| Formula | Space group | System | Functional | Remark | Result | lab value |
|---|---|---|---|---|---|---|
| tetragonal FeCuGa2 | P4/mmm, No. 123 | [001] axis strained uniaxially by +2.4% | BEEF-vdW | - | net magnetic moment 0.5 μB/atom | - |
| monoclinic Mn6S4SeTe | Cm, No. 8 | - | DFT (r2SCAN) | not the ground state | largest spin moment on one atom 4.524 μB | - |
| orthorhombic uranium diarsenide | Pnma, No. 62 | - | DFT (PBEsol) | - | volume 21 Å³/atom | UAs2 (P4/nmm): volume 21.15 Å³/atom (diffraction) |
| monoclinic PbS3 | P21/m, No. 11 | at 1.5 GPa | DFT-LDA | - | volume 22 Å³/atom | - |
| tetragonal Ti2RhNiAg2Al2 | P-4m2, No. 115 | - | DFT (PBEsol) | - | density of states within about 0.4 eV of the Fermi level 0.642 states/eV per atom | - |
| tetragonal Mn2IrRh2PtAl2 | P-4m2, No. 115 | - | DFT (PBEsol) | - | elastic constant C13 177.7 GPa; elastic constant C33 298.8 GPa; elastic constant C44 130.1 GPa; largest spin moment on one atom 3.603 μB; Poisson's ratio (Hill average) 0.306; longitudinal speed of sound in a polycrystal 5.484 km/s | - |
| tetragonal ScPt2Ga7 | I4/mmm, No. 139 | +2.4% biaxial strain in (110), no Poisson relaxation | DFT (PBEsol) | - | density of states within about 0.2 eV of the Fermi level 0.289 states/eV per atom; mean in-plane stress, positive in tension 5.268 GPa | - |
| SbSe2 | C2/m | +2% biaxial strain in the (001) plane, other dimensions held | DFT-LDA | doubtful | mean electron effective mass 0.20 m_e | - |
| rhombohedral InGaCrAlO6 | R3, No. 146 | UUD spin structure | HISS | - | net magnetic moment 0.1 μB/atom | - |
| monoclinic Ca2V3O8 | C2/m, No. 12 | under biaxial strain of -1.5% in the (001) plane | DFT-LDA | - | net magnetic moment 0.2 μB/atom | - |
| C3H6N8 | P-1 | - | r²SCAN+D3(BJ) | doubtful | hole mass (harmonic mean over directions) 2.783 m_e | - |
| trigonal SnPt3S4Se4 | P3m1, No. 156 | at 0.5 GPa | r²SCAN+D3(BJ) | - | lattice constant a 3.660 Å; lattice constant c 21.41 Å; density 7.673 g/cm³; mean distance to the nearest neighbour 2.493 Å; shortest distance from S to its first shell of neighbours 2.411 Å; longest distance from S to its first shell of neighbours 2.571 Å | - |